Simulation summary

GeSi₅N₈ in F4̄3m, No. 216 by AM05 -> volume 8.6 Å³/atom
GaIn₅N₅As in Cm, No. 8 by PET-MAD-S 1.6 (machine-learned potential) -> volume 16.5 Å³/atom
Mo3Zn in Pm-3n by r²SCAN+rVV10 -> volume 14.9 Å³/atom
Al₂Cu₄Y₃ in C2/m, No. 12 by r²SCAN+SOC -> volume 19.0 Å³/atom
Fe2Co5Ni in I4/mmm, -1% uniaxial strain along [001] by EAM (force field) -> volume 11.2 Å³/atom
AuCu2Sn4 in C2/m by r2SCAN meta-GGA -> volume 21.0 Å³/atom
Sr₂Sb₂O₂Se₃ in C2/m, No. 12 by r2SCAN meta-GGA -> volume 24.0 Å³/atom [measured: Sr2Sb2O2Se3 (P21/c): volume = 24.05 Å³/atom (295 K, diffraction)]
Ta3NbO6 in P-1 by PET-OMAD-S (machine-learned potential) -> volume 13.3 Å³/atom
Cd₂SeTe in P4̄m2, No. 115 by PBEsol+D3(BJ) -> volume 29.8 Å³/atom
B2AsP in P-4m2 by r2SCAN meta-GGA -> volume 12.6 Å³/atom
Sc₄GaC₂Pb in P6̄m2, No. 187 by PET-OMat-S (machine-learned potential) -> volume 18.3 Å³/atom
phenacite-type Ge₃N₄ by r2SCAN meta-GGA -> volume 12.4 Å³/atom
NiCu₂Co₂ in P1̄, No. 2 by EAM (force field) -> volume 11.3 Å³/atom
CF₄ phase II, at 4 GPa by rVV10 -> volume 10.3 Å³/atom [measured: CF4 (C2/c) at ambient pressure: volume = 13.28 Å³/atom (diffraction)]
Hf4InC2Sb in P-6m2, at 2.5 GPa by SevenNet-l3i5 (machine-learned potential) -> volume 17.4 Å³/atom
rhombohedral P, -2% isotropic strain within the (0001) plane by r²SCAN+D3(BJ) -> volume 15.1 Å³/atom [measured: unstrained P (Cmce): volume = 19.03 Å³/atom (293 K, diffraction)]
Sc₅SeS₄ in R3̄m, No. 166 by MACE-MPA-0 (machine-learned potential) -> volume 18.2 Å³/atom
Sc3Zr2Co2 in C2/m, at 8 GPa by DFT (PBEsol) -> volume 17.3 Å³/atom
hexagonal MgCsCl₃ in P6₃/mmc, No. 194 by PET-OMat-S (machine-learned potential) -> volume 30.1 Å³/atom
weberite-type NbLa₃O₇ in Pnma, No. 62 by MACE-MPA-0+D3(BJ) (machine-learned potential) -> volume 15.1 Å³/atom [measured: volume = 14.94 Å³/atom (diffraction)]
PtBa₄TeI₂ in P2/m, No. 10 by DFT (PBEsol) -> volume 40.3 Å³/atom
Li₄SiGeS₆ in Cm, No. 8, +3% isotropic strain within the (001) plane by HSE06 hybrid DFT -> volume 20.5 Å³/atom
PbGeP₂ in I4̄2d, No. 122 by r²SCAN-L -> volume 23.9 Å³/atom
AsInS₂ in R3m, No. 160 by PET-OMAD-S (machine-learned potential) (remark: doubtful: it relaxed to a cell whose proportions differ from the given one's by over 8%) -> volume 21.3 Å³/atom